Computed values

We ran PET-OMat-S (machine-learned potential) on HfTiO4 in Pc (-2.4% biaxial strain in the (001) plane) (remark: without LO-TO splitting) and found that its highest phonon wavenumber at q = 0 (without LO–TO splitting) is 786 cm-1.

We ran PW91 on rhombohedral BiIn₃O₆ in R3 (+2.4% biaxial strain in the (11-20) plane, other dimensions held) and found that its CBM effective mass is 1.11 mₑ.

When FeCo9 in P-6m2 (at 3 GPa) is calculated with WC, the magnetic moment per atom is 1.61 Bohr magnetons per atom.

We ran PET-OMat-S (machine-learned potential) on tetragonal Mn₂PdZn in P4/mmm (remark: not the ground state) and found that its lowest zone-center optical phonon frequency (negative if imaginary) is 133.2 cm-1.

We ran rev-vdW-DF2 on monoclinic Ge₈SSe₇ in Cm (+0.8% biaxial strain in the (001) plane) and found that its energy relative to the unstrained structure is 0.792 meV/atom and its average in-plane stress (tensile positive) is 0.728 GPa.

We ran PBEsol on rhombohedral Pb₇S₄Se₃ in R-3m (R-3m order with 43% unlike pairs) and found that its mean atomic volume is 26.8 Å3/atom.

When InAl2PAs2 in Imm2 is calculated with PBE, the lowest zone-center optical phonon frequency (negative if imaginary) is 75.85 cm-1.

We ran PBE+U on orthorhombic CuCo₇V₄O₁₆ in Pmm2 and found that its formation enthalpy is -1.76 eV per atom.

We ran PW91 on tetragonal InGaSe₂ in P4/mmm and found that its mean atomic volume is 24.2 Å3/atom.

When NbP in Fm-3m is calculated with revPBE, the mean atomic volume is 16.5 Å3/atom.

We ran EAM (force field) on Pd5Co3Ni2 in Cmmm and found that its Voigt–Reuss–Hill shear modulus is 57.38 GPa and its E_VRH is 155.3 GPa.

We ran GLLB-SC on a 2D slab of ZrSe₂ and found that its calculated E_gap is 1.13 eV.

When tetragonal HgClI in P-4m2 (+3% shear strain between [100] and [001]) is calculated with LAK, the calculated E_gap is 1.10 eV.

We ran PET-OMat-S (machine-learned potential) on trigonal Ta₅VC₆ in P-3m1 (-1.5% uniaxial strain along [11-20]) and found that its mean atomic volume is 10.8 Å3/atom.

When orthorhombic NdCrSe₃ in Pnma is calculated with PBE, the unit-cell edge length a is 8.041 Å, the unit-cell edge length b is 3.949 Å and the c-axis lattice parameter is 13.85 Å.

We ran r²SCAN on monoclinic IrCu₂Al₆ in P2/m and found that its unit-cell edge length a is 5.067 Å, its unit-cell edge length b is 4.230 Å, its c-axis lattice parameter is 6.889 Å, its mass per unit volume is 5.432 g/cm³, its avg. NN distance rNN is 2.500 Å and its cell angle beta (conventional cell) is 94.94 °.

We ran PBEsol on tetragonal MoRu in P4/mmm (on the lattice of MoCu) and found that its N(E) within ~0.2 eV of EF is 1.162 states/eV per atom and its mean Fermi velocity ⟨vF⟩ is 5.785 10⁵ m/s.

When hexagonal Al₃Ta₃As₈ in P-6 is calculated with PET-OMat-S (machine-learned potential), the elastic stiffness c44 is 2.69 GPa.

We ran PBEsol on monoclinic Ti₃SiO₈ in P2/m and found that its mean atomic volume is 9.7 Å3/atom.

When a sheet of Ge2S3Se is calculated with HSE06@PBE (remark: doubtful: the step to a band edge, which was taken from another method's bands, may not hold here), the EA is 5.41 eV.

We ran rigid-ion Morse (force field) on orthorhombic BaSr₂Ti₃O₉ in Cmmm (+2% biaxial strain in the (001) plane) and found that its energy relative to the unstrained structure is 6.855 meV/atom and its average in-plane stress (tensile positive) is 4.322 GPa.

We ran RPBE on orthorhombic KLaHf₂O₆ in Amm2 and found that its CBM effective mass is 0.86 mₑ.

When monoclinic Sn₂GeSi in C2/m is calculated with LAK, the formation enthalpy is 0.15 eV per atom.

When rhombohedral MgZnSn₂O₆ in R3 (+1.5% biaxial strain in the (0001) plane) is calculated with r2SCAN+D3(BJ), the hole eff. mass (directional harmonic avg.) is 2.064 mₑ.

When ZnNi2O4 in Fd-3m is calculated with PBEsol, the N(E) within ~0.4 eV of EF is 0.534 states/eV per atom, the spin polarization around the Fermi energy is 83.43 % and the largest on-site spin moment is 0.774 μB.

We ran MACE-MPA-0 (machine-learned potential) on trigonal Cd₆S₂Se₃Te in P3m1 and found that its Voigt–Reuss–Hill shear modulus is 13.22 GPa, its E_VRH is 35.76 GPa, its elastic stiffness c11 is 58.24 GPa, its elastic stiffness c12 is 33.82 GPa, its elastic stiffness c13 is 27.58 GPa and its elastic stiffness c33 is 69.27 GPa.

When tetragonal Mg₅Se₄Te in I-4m2 is calculated with r²SCAN, the mass per unit volume is 3.404 g/cm³, the avg. NN distance rNN is 2.601 Å, the unit-cell edge length a is 4.282 Å, the c-axis lattice parameter is 30.07 Å and the average distance from the Mg site to its 4 nearest neighbors is 2.618 Å.

We ran PBE on monoclinic MgZn₃SSe₂Te in Pm and found that its mean atomic volume is 24.9 Å3/atom.

We ran PET-OMAD-S (machine-learned potential) on cubic Sb₂Pb₂O₇ (+2% uniaxial strain along [110]) and found that its mean atomic volume is 14.2 Å3/atom. Measurements on unstrained Sb2Pb2O7 (Fd-3m) find a volume of 12.78 Å³/atom (diffraction).

When fluorite-type Al₂Cu (started as I4/mmm) is calculated with SCAN, the N(E) within ~0.2 eV of EF is 0.270 states/eV per atom and the mean Fermi velocity ⟨vF⟩ is 11.95 10⁵ m/s.

We ran PBEsol on rhombohedral GaAlSb₂ in R3m (-1% biaxial strain in the (0001) plane) and found that its calculated Eg (direct) is 0.365 eV.

When orthorhombic CuSbSe₂ in Immm is calculated with r2SCAN+rVV10 (remark: doubtful: it includes the strain energy of another functional's geometry), the ΔE relative to P4mm is 94.19 meV/atom.